Simulation summary

berndtite (SnS2) (P-3m1, No. 164), under an applied pressure of 3 GPa / rev-vdW-DF2 (remark: without LO-TO splitting) / highest zone-center phonon 332 cm⁻¹; vs observed: SnS2 (P-3m1) at ambient pressure: highest zone-centre phonon 339 cm⁻¹ (single crystal, room-temperature far-infrared reflectivity)
monoclinic Y2O3, +2.25% strain along the [100] axis, no transverse cell relaxation / SevenNet-0+D3(BJ) (machine-learned potential) (remark: without LO-TO splitting) / highest zone-center phonon 582 cm⁻¹; vs observed: unstrained Y2O3 (Ia-3): highest zone-centre phonon 592 cm⁻¹ (powder, Raman)
K3H2F (Immm, No. 71), under an applied pressure of 4.5 GPa / r²SCAN+D3(BJ) (remark: without LO-TO splitting) / highest zone-center phonon 860 cm⁻¹
Cs5AgCl4 (I4/mmm, No. 139), uniaxial [001] strain of -1.6% / PET-MAD-S 1.6 (machine-learned potential) (remark: without LO-TO splitting) / highest zone-center phonon 150 cm⁻¹
beta-SrAl2O4 (P6322, No. 182), in the BaAl2O4 lattice / GGA-PBEsol (remark: without LO-TO splitting) / highest zone-center phonon 954 cm⁻¹
Bi2O2Se (I4/mmm), -1% uniaxial strain along [100] / GGA-PBEsol (remark: without LO-TO splitting) / highest zone-center phonon 435 cm⁻¹
SbSeCl (P21/m, No. 11), in the AsSeCl lattice / rVV10 (remark: without LO-TO splitting) / highest zone-center phonon 235 cm⁻¹
ferroelectric LiTaO3 (R3c), -3% uniaxial strain along [0001] / GGA-PBEsol (remark: without LO-TO splitting) / highest zone-center phonon 915 cm⁻¹
CaCdF4 (I41/amd, No. 141), in the CaZnF4 lattice / r²SCAN (remark: without LO-TO splitting) / highest zone-center phonon 423 cm⁻¹
ZrSiCSn (P3m1, No. 156) / HSE (remark: without LO-TO splitting) / highest zone-center phonon 873 cm⁻¹
GeZr4S3Se7 (P3m1, No. 156), in the HfZr4S3Se7 lattice / rVV10 (remark: without LO-TO splitting) / highest zone-center phonon 301 cm⁻¹
Hg2GeSiBi4 (I-4, No. 82) / r²SCAN (remark: without LO-TO splitting) / highest zone-center phonon 277 cm⁻¹